hybrid DFT (HSE06) gives O2-LiCoO2 (space group P6_3mc) a calculated lowest direct band-gap energy E_dir of 4.274 eV.

CHGNet 0.3.0 (machine-learned potential) predicts that Ga2Al2P3As (space group Amm2) (-2.4% [010] uniaxial strain) has an atomic volume of 21.3 Å^3/atom.

PET-OMat-S (machine-learned potential) predicts that Zr2TiWSi4 (space group Pmm2) (remark: without LO-TO splitting) has a highest Γ-point phonon frequency of 394 1/cm.

DFT (PBEsol) gives cesium sodium bismuth chloride (Cs2NaBiCl6) (space group P4/mmm) (under 8 GPa) an atomic volume of 25.5 Å^3/atom. As measured, Cs2NaBiCl6 (Fm-3m) at ambient pressure has a volume of 31.87 Å³/atom (298 K, diffraction).

PBE+D3(BJ) gives ordered SnS0.5Se1.5 (space group Pm) (+0.8% [001] uniaxial strain) a cell length a of 5.931 angstrom, a cell parameter along the b axis of 3.788 angstrom, a cell parameter along the c axis of 6.614 angstrom, a mass per unit volume of 5.659 g/cc, a ⟨d_NN⟩ of 2.668 angstrom and a shortest S–X distance (X in the first shell) of 2.617 angstrom.

AM05 gives niobium molybdenum nitride (NbMoN2) (space group P-3m1) an atomic volume of 10.1 Å^3/atom.

PBEsol+SOC gives B2 TiRh (space group Pm-3m) a density of states within about 0.2 eV of the Fermi energy of 1.405 states/eV per atom and an average v_F of 3.427 10⁵ m/s.

SevenNet-l3i5 (machine-learned potential) gives PbRuO3S (space group Amm2) (remark: without LO-TO splitting) a highest Γ-point phonon frequency of 433 1/cm.

DFT (PBEsol) gives intermetallic Ca3In (space group Fm-3m) ((111) plane strained biaxially by +1.5%, remaining dimensions unchanged) a density of states within about 0.2 eV of the Fermi energy of 0.686 states/eV per atom, an average v_F of 4.217 10⁵ m/s, an energy difference ΔE with respect to the unstrained lattice of 3.110 meV per atom and a half-trace of the in-plane stress tensor (compression negative) of 1.003 GPa.

mBJ predicts that ScGaO3 (space group R3c) (on the lattice of ScAlO3) (remark: doubtful) has a conduction-band effective mass of 3.28 mₑ.

DFT (PBE) predicts that intermetallic HoNiCu5 (space group Pnma) has a ΔE_f of -0.17 eV atom⁻¹.

DFT (PBEsol) gives scandium gallium nitride (Sc2GaN3) (space group P-6m2) a bulk modulus B of 172 GPa.

PET-OMat-S (machine-learned potential) predicts that scandium gallium aluminum nitride (Sc3GaAl2N6) (space group P3m1) has a ΔE_f of -1.35 eV atom⁻¹.

DFT (PBEsol) gives lithium thallium bismuth chloride (Li2TlBiCl6) (space group Fm-3m) (remark: without LO-TO splitting) a highest Γ-point phonon frequency of 273 1/cm.

DFT (PBE) predicts that intermetallic Ho2MnRu4Ga9 (space group I4/mmm) has a ΔE_f of -0.42 eV atom⁻¹.

DFT (r2SCAN) predicts that CrIn2O4 (space group Fd-3m) (remark: not the ground state) has a magnetic moment of 0.00 μ_B/atom.

PBE+U predicts that BiMn2SbO6 (space group R3) (+1.5% biaxial strain in the (0001) plane) has a highest spin magnetic moment among all atomic sites of 3.994 μ_B.

GW (G₀W₀@PBEsol) gives CuAu-ordered In0.5Ga0.5P (space group P-4m2) a calculated energy band gap of 1.38 eV. In the lab, In0.5Ga0.5P (alloy, F-43m) shows a band gap of 1.9 eV (295 K).

HSE06@PBE gives Ca4AsBiO (space group I4mm) a calculated energy band gap of 1.95 eV.

DFT (PBEsol) predicts that lithium silver gallium sulfide (LiAgGa2S4) (space group I-42m) has an atomic volume of 20.1 Å^3/atom.

hybrid DFT (HSE06) predicts that ordered RuGe0.5Si0.5 (space group P2_1) (remark: doubtful: the step to a band edge, which was taken from another method's bands, may not hold here) has a calculated energy band gap of 0.63 eV. Measurements on RuGe0.5Si0.5 (alloy, P213) find a band gap of 0.2 eV (electrical transport).

DFT (PBE) predicts that LaNaOS (space group P4/nmm) (lattice parameters set to LaAgOS values) has a calculated lowest direct band-gap energy E_dir of 3.268 eV.

vdW-DF-cx gives mercury tin zinc selenide (HgSn2ZnSe4) (space group P4/nmm) (remark: doubtful) a density of states within about 0.4 eV of the Fermi energy of 0.325 states/eV per atom.

MACE-MPA-0 (machine-learned potential) gives lanthanum bismuth iron oxide (La2BiFeO6) (space group R-3) an elastic stiffness c44 of 23.82 GPa, a Poisson's ratio ν_H in the Hill approximation of 0.339, a longitudinal sound speed in the polycrystalline material of 4.406 km s⁻¹, a v_t (polycrystal) of 2.177 km s⁻¹ and a Θ_D (elastic) of 296.0 K.